Simulation summary

tetragonal caesium superoxide in I4/mmm, #139, under 6 GPa pressure / PBEsol / cell volume per atom 18.8 Å³/atom [measured: CsO2 (I4/mmm) at ambient pressure: volume = 24.55 Å³/atom (diffraction)]
Zr2Au in I4/mmm, #139 / r²SCAN / cell volume per atom 21.1 Å³/atom [measured: volume = 20.52 Å³/atom (diffraction)]
SiO2 (silicon(IV) oxide) in Fd-3m, #227, uniaxially strained by +1.2% along [111] / non-SCC DFTB (tight binding) / cell volume per atom 16.3 Å³/atom [measured: unstrained SiO2 (Fd-3m): volume = 15.04 Å³/atom (diffraction)]
W3TaN4 in Pmm2, #25 / SevenNet-0 (machine-learned potential) / cell volume per atom 10.5 Å³/atom